- rutile (titanium dioxide), (001)-oriented surface, 7.4 Å slab: r2SCAN meta-GGA ionization energy 5.9 eV [observed: ionisation energy 7.36 eV (single crystal, (001) face, photoelectron spectroscopy)]
- SnGeSi [C2/m, #12], (110)-oriented surface, 7.9-Å-thick slab passivated with hydrogen: HSE06 hybrid DFT ionization energy 5.3 eV
- ordered Ga₀.₅Al₀.₅As, film with its surfaces parallel to the (11-20) planes, roughly 10 Å in thickness, a {110} face of the cubic parent, outermost arsenic substituted with antimony: DFT (PBE) ionization energy 4.6 eV
- Sn₃Se₂S₄ [P-1, #2], two-dimensional crystal, 1-layer: PBEsol+D3 ionization energy 6.4 eV
- strontium sulfite [P2₁/m, #11], (010)-oriented surface, 10.5 Å slab: vdW-DF2 ionization energy 6.3 eV
- ordered Cs₀.₅Rb₀.₅I [R-3m, #166], (11-20)-oriented surface, 10.8 Å slab: HSE06@PBE ionization energy 5.9 eV
- ordered W₀.₅Mo₀.₅S₂ [Cm, #8], two-dimensional crystal, 1-layer: DFT (PBE) ionization energy 5.8 eV
- α-LiSiNO, (100)-oriented surface, 10.5 Å slab: DFT (PBE) ionization energy 6.0 eV